According to DFT (LDA), Pb2SSe [Pmm2] has a hole mass (harmonic mean over directions) of 0.118 m_e.

At the DFT-PBEsol level, orthorhombic HfO$_4$Zr [Cmmm] (+1.5% biaxial strain in the (001) plane, other dimensions held) (remark: doubtful) shows a hole mass (harmonic mean over directions) of 2.149 m_e.

According to DFT-PBEsol, cubic O$_2$Ti [Fd-3m] (-0.75% biaxial strain in the (110) plane) (remark: doubtful) has a hole mass (harmonic mean over directions) of 1.277 m_e. In the lab, unstrained O2Ti (anatase, I41/amd) shows a hole mass of 0.8 m_e (298 K).

At the DFT-r2SCAN level, monoclinic CaMgN$_2$Zn [P2/c] shows a hole mass (harmonic mean over directions) of 0.448 m_e.

According to DFT-PBE, Sc4InN5 [Immm] (+1.6% biaxial strain in the (010) plane, other dimensions held) has a hole mass (harmonic mean over directions) of 0.434 m_e, an energy relative to the unstrained cell of 7.721 meV/atom and a mean in-plane stress, positive in tension of 6.516 GPa.

At the optB88-vdW level, tetragonal CaF$_4$Pb [P4/nmm] shows a hole mass (harmonic mean over directions) of 2.348 m_e.

According to PBE+D3(BJ), Tl2Ga2S3Se [Pm] has a hole mass (harmonic mean over directions) of 1.496 m_e.

At the DFT-PBEsol level, YSc2In2N5 [R-3m] (+1.6% biaxial strain in the (0001) plane) shows a hole mass (harmonic mean over directions) of 0.411 m_e, an energy relative to the unstrained cell of 7.820 meV/atom and a mean in-plane stress, positive in tension of 6.319 GPa.

According to DFT-PBE, orthorhombic GeHf$_2$O$_6$ [C222] (at 1 GPa) (remark: doubtful) has a hole mass (harmonic mean over directions) of 2.840 m_e.

At the DFT-PBEsol level, rhombohedral HgP$_2$Rb$_4$ [R-3m] shows a hole mass (harmonic mean over directions) of 1.779 m_e, a shear modulus (Hill average) of 7.67 GPa, a Young's modulus (Hill average) of 19.85 GPa, an elastic constant C11 of 27.65 GPa and an elastic constant C12 of 10.23 GPa.

According to AM05, Pb2SnO4 [P42/mbc] (at 4 GPa) (remark: doubtful) has a hole mass (harmonic mean over directions) of 1.093 m_e.

According to DFT-r2SCAN, monoclinic Al$_3$N$_6$Sc$_2$Y [C2/m] has a hole mass (harmonic mean over directions) of 0.466 m_e.

According to DFT-PBE, cubic Al$_2$F$_2$MgN$_2$ [F-43m] has a hole mass (harmonic mean over directions) of 0.751 m_e.

According to DFT (LDA), orthorhombic Hf$_3$O$_8$Zr [Pmm2] (-0.5% uniaxial strain along [001]) (remark: doubtful) has a hole mass (harmonic mean over directions) of 1.138 m_e.

At the DFT-r2SCAN level, monoclinic HfO$_8$Ti$_2$Zr [C2/m] (-0.5% biaxial strain in the (100) plane) shows a hole mass (harmonic mean over directions) of 2.005 m_e, an energy relative to the unstrained cell of 0.640 meV/atom and a mean in-plane stress, positive in tension of -1.597 GPa.

At the DFT-r2SCAN level, BaMnO3 [R3m] shows a hole mass (harmonic mean over directions) of 2.875 m_e and a largest spin moment on one atom of 2.739 μB. In the lab, BaMnO3 (hexagonal, P63/mmc) shows an ordered moment of 3 μB (for Mn, 1.8 K).

At the DFT-PBEsol level, rhombohedral HgMgS$_5$Zn$_3$ [R3m] shows a hole mass (harmonic mean over directions) of 0.462 m_e.

According to DFT-PBE, tetragonal LaNaO$_6$Ti$_2$ [P4/mmm] (remark: doubtful) has a hole mass (harmonic mean over directions) of 1.267 m_e.

According to DFT-PBE, trigonal Be$_3$Cd$_3$SSe$_5$ [P3m1] has a hole mass (harmonic mean over directions) of 0.416 m_e.

According to DFT-PBEsol, Li4SrN2 [I41/amd] (-1% biaxial strain in the (001) plane) has a hole mass (harmonic mean over directions) of 4.149 m_e, an energy relative to the unstrained cell of 1.418 meV/atom and a mean in-plane stress, positive in tension of -1.378 GPa.

According to DFT-PBE, MgSn2O5 [Cmcm] (+2% uniaxial strain along [010]) (remark: doubtful) has a hole mass (harmonic mean over directions) of 1.610 m_e.

At the GLLB-SC level, HfSnTe2Se2 [C2] (+1.5% uniaxial strain along [100], other dimensions held) (remark: doubtful) shows a hole mass (harmonic mean over directions) of 0.770 m_e.

At the DFT-PBEsol level, orthorhombic AsIn$_3$P$_2$ [Imm2] (remark: doubtful: the gap is so narrow that the bands may be inverted) shows a hole mass (harmonic mean over directions) of 0.049 m_e.

According to DFT-PBEsol, tetragonal Bi$_2$O$_2$Se [I4/mmm] (at 3 GPa) has a hole mass (harmonic mean over directions) of 0.477 m_e. Experimentally, Bi2O2Se (I4/mmm) at ambient pressure has a hole mass of 0.3 m_e (single crystal, transverse, ARPES).